Simulation summary

ZrTiN (Cmmm); HISS; calculated bandgap 0.0 eV
HgCd4SeTe4 (R3m), +1.5% biaxial strain parallel to (0001), zero out-of-plane strain; HSE; calculated bandgap 0.7 eV
ε-InSe, +2.4% biaxial strain parallel to (0001), zero out-of-plane strain; r2SCANh; calculated bandgap 0.9 eV; vs experimental value: unstrained InSe (P-6m2): band gap = 1.31 eV (4 K, near-band-edge photoluminescence peak)
CsCl-type AlRu; HSE; calculated bandgap 0.0 eV; vs experimental value: band gap = 0 eV (metallic, no gap)